First-principles data

formula  symmetry  case  lab value  method  remark  result
Cu2 Ge1 La6 Se14 Si1  P3  -3.6% uniaxial deformation along [11̄00]  -  HSE06  -  calculated minimum vertical band gap 2.358 eV; strain energy per atom 8.298 meV atom⁻¹; uniaxial stress (tension positive) -2.850 GPa
Al1 As2 B1  R3m  -2% uniaxial deformation along [11̄00]  -  r2SCAN  -  strain energy per atom 3.703 meV atom⁻¹; uniaxial stress (tension positive) -3.243 GPa
Co2 Ga1 Mg3  P4/mmm  -  -  HSE03  doubtful: it relaxed to a cell whose proportions differ from the given one's by over 8%  calculated Eg 0.00 eV
N3 W1 Y1  Ama2  -  -  HSE06  -  calculated minimum vertical band gap 2.729 eV
Fe1 O6 V3  R3  -  -  PBEsol  doubtful: it relaxed to a cell whose proportions differ from the given one's by over 8%  enthalpy of formation -2.14 eV per atom
calcium pyrovanadate  P1̄  -  band gap = 2.67 eV (powder, UV-visible absorption edge)  HSE06  -  calculated Eg 4.55 eV
As1 Ga1 In3 P3  Amm2  +3% (001) biaxial strain  -  LDA  -  volume 24.8 Å³/atom
Fe1 I4 Na1  I4̄  -  -  r2SCAN  not the ground state  largest single-site spin moment (m_max) 3.790 μ_B
Hg2 Mg2 Se1 Te3  Fmm2  -  -  B3LYP+SOC  -  volume 34.1 Å³/atom
monoclinic calcium acetylide-II  -  -  -  r2SCAN  -  Voigt–Reuss–Hill shear modulus 18.55 GPa; Young's modulus (Voigt–Reuss–Hill average) 50.13 GPa; Poisson's ratio from the Hill-averaged bulk and shear moduli 0.351; longitudinal wave velocity of the polycrystalline aggregate 6.069 km s⁻¹; transverse acoustic velocity vT in polycrystalline form 2.907 km s⁻¹
Au1 C1 Mo2  R3̄m  -  -  r2SCAN  -  enthalpy of formation 0.01 eV per atom
Sc3C2  P-3m1  at 15 GPa  -  LDA  -  near-Fermi-level density of states (DOS, window half-width ≈ 0.2 eV) 0.353 states/eV per atom